Compound & Space group & Case & lab value & Method & Remark & Result \\
\hline
cubic boron arsenide & - & ε_biax = -2.4% in the (111) plane & unstrained BAs (cubic (zinc blende), F-43m): band gap 1.82 eV (single crystal, 300 K, UV-visible absorption) & r²SCAN & - & calculated band gap 1.20 eV \\
alpha-scandium & - & 3 GPa & Sc (P63/mmc) at ambient pressure: band gap 0 eV (a metal, no gap) & GGA-PBE & - & calculated band gap 0.00 eV \\
antifluorite rubidium sulfide & Fm-3m, no. 225 & - & - & GW (G₀W₀@PBE) & - & calculated band gap 3.58 eV \\
ceria (CeO2) & Fm-3m, no. 225 & ε_biax = +2% in the (001) plane & - & GGA-PBEsol & - & energy relative to the unstrained cell 11.97 meV/atom; mean in-plane stress, positive in tension 7.566 GPa \\
CsCl-type CaTl & Pm-3m & - & - & GGA-PBE & - & density of states within about 0.2 eV of the Fermi level 0.500 states/eV per atom; mean Fermi velocity 9.380 10⁵ m/s; shear modulus (Hill average) 18.17 GPa; Young's modulus (Hill average) 45.57 GPa; elastic constant C11 45.62 GPa; elastic constant C12 23.52 GPa \\
cubic aluminum arsenide & F-43m, no. 216 & at the lattice parameters of AlP & unstrained AlAs (zincblende, F-43m): static permittivity 10.1 (298 K) & GGA-PBEsol & - & static dielectric constant 10.7 \\
rhombohedral Ca2AsCl & R-3m, no. 166 & - & - & PET-OMAD-S (machine-learned potential) & without LO-TO splitting & highest zone-center phonon frequency 239 cm⁻¹ \\
tetragonal AgRh & P4/mmm, no. 123 & - & - & GGA-PBE & doubtful & net magnetic moment 0.32 μB per atom \\
rock-salt SrSe & Fm-3m & -3% biaxial strain in the (001) plane & unstrained SrSe (Fm-3m): density 4.54 g/cm³ & GGA-PBEsol & - & density 4.884 g/cm³; mean distance to the nearest neighbour 3.009 Å; shortest distance from Sr to its first shell of neighbours 3.009 Å; longest distance from Sr to its first shell of neighbours 3.128 Å; strain normal to the (001) plane 0.839 % \\
tetragonal AgMo & P4/nmm, no. 129 & - & - & r²SCAN & - & formation energy 0.45 eV per atom \\
tetragonal platinum(II) sulfide & - & under uniaxial strain of -2.25% in the [001] direction & - & revTPSS & - & mean electron effective mass 1.13 electron masses \\
trigonal CdHgS2 & P3m1, no. 156 & - & - & r²SCAN & - & volume 25.8 Å³ per atom \\
cubic aluminum antimonide & F-43m, no. 216 & ε_biax = +1.5% in the (110) plane & unstrained AlSb (F-43m): volume 28.86 Å³/atom (diffraction) & PET-MAD-S 1.6 (machine-learned potential) & - & volume 30.2 Å³ per atom \\
trigonal TaNbSi & P3m1, no. 156 & - & - & MACE-MPA-0 (machine-learned potential) & - & bulk modulus 149 GPa \\
trigonal BeCdSSe & P3m1, no. 156 & ε_biax = -2.25% in the (0001) plane & - & MACE-MPA-0 (machine-learned potential) & - & volume 20.8 Å³ per atom \\
hexagonal close-packed magnesium & - & 1 GPa & Mg (P63/mmc) at ambient pressure: volume 23.24 Å³/atom (diffraction) & GGA-PBEsol & - & volume 21.9 Å³ per atom \\